PBE predicts that a substitutional silver impurity at the germanium site (Ag$_{Ge}$) in orthorhombic hafnium germanate in Cmmm, orthorhombic (1 in 4) has a lattice parameter a of 6.589 Å, a b-axis length of 6.714 Å, a unit cell dimension c of 3.138 Å, a mean distance between the dopant and its 6 nearest neighbours of 2.131 Å and a relative variation of the volume per atom of 2.712 %. PBE+D3(BJ) gives SbSeI in Pnma a lattice parameter a of 8.628 Å, a b-axis length of 4.110 Å and a unit cell dimension c of 10.39 Å. In the lab, it shows a = 8.698, b = 4.127, c = 10.412 Å (structure determination, on the paper's own axes). PBEsol gives tetragonal Na$_2$Zn$_2$AsSb in P4mm, tetragonal a lattice parameter a of 4.257 Å, a unit cell dimension c of 7.252 Å, a volumetric mass density of 4.718 g cm⁻³, a mean distance to the closest neighbouring atom of 2.788 Å and a mean As–neighbor distance (4 nearest neighbors) of 2.604 Å. PBEsol gives a substitutional nitrogen impurity at the oxygen site (N$_{O}$) (site 5 of 6) in orthorhombic HfZr$_3$O$_8$ in Pmm2, orthorhombic (1 in 16) a lattice parameter a of 3.617 Å, a b-axis length of 7.175 Å, a unit cell dimension c of 5.125 Å, a mean distance between the dopant and its 2 nearest neighbours of 2.080 Å and a relative variation of the volume per atom of 0.595 %. PBEsol gives a substitutional bismuth impurity at the zirconium site (Bi$_{Zr}$) in tetragonal zirconium oxide in P4$_2$/nmc, tetragonal (1 in 8) a lattice parameter a of 3.615 Å, a unit cell dimension c of 5.242 Å, a mean distance between the dopant and its 4 nearest neighbours of 2.209 Å and a relative variation of the volume per atom of 3.218 %. PBEsol gives a substitutional gallium impurity at the manganese site (Ga$_{Mn}$) in rhombohedral manganese monoselenide in R-3m, rhombohedral (1 in 14) a lattice parameter a of 3.743 Å, a unit cell dimension c of 9.214 Å, a mean distance between the dopant and its 6 nearest neighbours of 2.692 Å and a relative variation of the volume per atom of 0.353 %. PBE predicts that P substituting for Te in MgTe in Cmc21 (under +1.5% of biaxial strain in the (10-10) plane, 1 in 16) has a lattice parameter a of 4.676 Å, a b-axis length of 7.714 Å, a unit cell dimension c of 7.611 Å, a mean distance between the dopant and its 4 nearest neighbours of 2.549 Å and a relative variation of the volume per atom of -1.917 %. r²SCAN gives a substitutional silver impurity at the cadmium site (Ag$_{Cd}$) in tetragonal CdAl$_2$Te$_4$ in I4$_1$/amd, tetragonal (1 in 4) a lattice parameter a of 8.319 Å, a unit cell dimension c of 11.80 Å, a mean distance between the dopant and its 4 nearest neighbours of 2.762 Å and a relative variation of the volume per atom of -0.955 %. r²SCAN predicts that a substitutional tantalum impurity at the tungsten site (Ta$_{W}$) in orthorhombic WMo$_2$Si$_6$ in C222, orthorhombic (1 in 4) has a lattice parameter a of 4.610 Å, a b-axis length of 7.972 Å, a unit cell dimension c of 6.571 Å, a mean distance between the dopant and its 10 nearest neighbours of 2.632 Å and a relative variation of the volume per atom of 0.633 %. r²SCAN gives TiW in Pm-3m a lattice parameter a of 3.169 Å. PBE predicts that monoclinic Ru$_2$PtNi in C2/m, monoclinic has a lattice parameter a of 8.907 Å, a b-axis length of 2.698 Å, a unit cell dimension c of 4.603 Å, a volumetric mass density of 13.92 g cm⁻³, a mean distance to the closest neighbouring atom of 2.619 Å and a lattice parameter β (conventional cell) of 100.4 °. PBEsol predicts that trigonal In$_2$GaPAs$_2$ in P3m1, trigonal has a lattice parameter a of 4.152 Å and a unit cell dimension c of 10.24 Å. PBEsol predicts that hexagonal elemental thallium in P6$_3$/mmc, hexagonal has a lattice parameter a of 3.482 Å and a unit cell dimension c of 5.473 Å. Experiment gives it a = 3.47, c = 5.52 Å (α, hcp). PBE gives Al7GaP4As4 in Pmm2 a lattice parameter a of 7.949 Å, a b-axis length of 7.950 Å and a unit cell dimension c of 5.614 Å. PBE gives a substitutional tantalum impurity at the hafnium site (Ta$_{Hf}$) in monoclinic hafnium dioxide (12.5% Ta) a lattice parameter a of 5.156 Å, a b-axis length of 5.193 Å, a unit cell dimension c of 5.350 Å, a mean distance between the dopant and its 7 nearest neighbours of 2.128 Å and a relative variation of the volume per atom of -0.695 %. PBEsol predicts that rock-salt SrS in Fm-3m has a lattice parameter a of 5.977 Å, a volumetric mass density of 3.724 g cm⁻³, a mean distance to the closest neighbouring atom of 2.988 Å and a mean S–neighbor distance (6 nearest neighbors) of 2.988 Å. As measured, it has a = 6.02 Å (298 K) and a density of 3.643 g/cm³.